First-principles data

ZnMgO₂ (space group P3m1, #156)
functional: WC
calculated smallest direct gap: 1.725 eV
lab value: ZnMgO2 (alloy, P63mc): band gap = 4.5 eV (film)

FeSi-type RuSi (space group P213), +1.5% biaxial strain in the (001) plane
functional: PBE0
remark: doubtful: the step to a band edge, which was taken from another method's bands, may not hold here
calculated smallest direct gap: 1.398 eV
lab value: unstrained RuSi (P213): band gap = 0.31 eV (activated resistivity)

HfSrCO (space group R3m, #160), under biaxial strain of -1.6% in the (0001) plane
functional: PBEsol
calculated smallest direct gap: 0.549 eV

rock-salt BaS (space group Fm-3m)
functional: r²SCAN
calculated smallest direct gap: 2.693 eV
lab value: smallest direct gap = 3.94 eV (NaCl type, single crystal, 2 K, direct gap at X point)

HfAl₂SrO₆ (space group P4/mmm, #123)
functional: PBE0@PBE
calculated smallest direct gap: 5.379 eV

NaZnHBr2 (space group Pmmm), at 10 GPa
functional: GLLB-SC
calculated smallest direct gap: 3.400 eV

BiSb₃S₂Te₄ (space group Cm, #8), -0.8% axial strain in the [100] direction
functional: PBE+D3(BJ)
remark: doubtful: the gap is so narrow that the bands may be crossed or inverted
calculated smallest direct gap: 0.104 eV

LiNaS₂ (space group P6₃/mmc, #194), -1.6% axial strain in the [11̄00] direction
functional: RPBE
calculated smallest direct gap: 1.015 eV

In₂PAs (space group P3m1, #156)
functional: HSE03
calculated smallest direct gap: 0.833 eV

Pt3S4Se2 (space group P-3m1), on the lattice of Ge3S4Se2
functional: r²SCAN
calculated smallest direct gap: 1.246 eV

Ba4HfZrTi2O12 (space group Amm2), +2% biaxial strain in the (100) plane
functional: r²SCAN
calculated smallest direct gap: 2.800 eV

CrSe2 (space group P63/mmc), +2% biaxial strain in the (0001) plane, other dimensions held
functional: PBE0
calculated smallest direct gap: 1.770 eV
lab value: CrSe2 (1H (trigonal prismatic) monolayer, P63/mmc): band gap = 0.75 eV (monolayer, film, nanostructure, scanning tunneling spectroscopy)

barium carbonate (space group R32, #155)
functional: SCAN
calculated smallest direct gap: 4.814 eV

Zr₂GeSiO₈ (space group R3m, #160), P = 6 GPa
functional: HSE06@PBE
calculated smallest direct gap: 6.365 eV

InAlGaScO₆ (space group R3, #146), -1.5% axial strain in the [0001] direction
functional: PBEsol
calculated smallest direct gap: 3.372 eV

Ga₅PAs₄ (space group I4̄, #82), under biaxial strain of -0.75% in the (001) plane
functional: PBE0
calculated smallest direct gap: 1.976 eV
lab value: GaP0.2As0.8 (alloy, F-43m): band gap = 1.67 eV (polycrystal, 1e+17 carriers per cm³, 300 K, direct, electroreflectance)

Al₂Sc₃N₅ (space group R3̄m, #166)
functional: AM05
calculated smallest direct gap: 1.420 eV

SnSSe, sheet, -2% biaxial strain in its plane
functional: PBEsol
calculated smallest direct gap: 1.345 eV

Zr₂PbCaO₆ (space group I4̄2m, #121), keeping the SrPbZr₂O₆ lattice
functional: HSEsol
calculated smallest direct gap: 4.374 eV

Ge₂Ga₂O₅ (space group P3̄m1, #164), P = 1 GPa
functional: SCAN
calculated smallest direct gap: 1.183 eV

Ga₃PAs₂ (space group P3m1, #156), under biaxial strain of +0.5% in the (0001) plane
functional: GW (G0W0 from PBEsol)
calculated smallest direct gap: 1.147 eV

molybdenum(IV) selenide, nanosheet, +1% in-plane biaxial strain
functional: LDA
calculated smallest direct gap: 1.519 eV

lead zirconium oxide (space group Amm2, #38), +1.5% axial strain in the [010] direction
functional: vdW-DF-cx
calculated smallest direct gap: 2.882 eV

SnSb2Te4, sheet
functional: HSE03
calculated smallest direct gap: 0.985 eV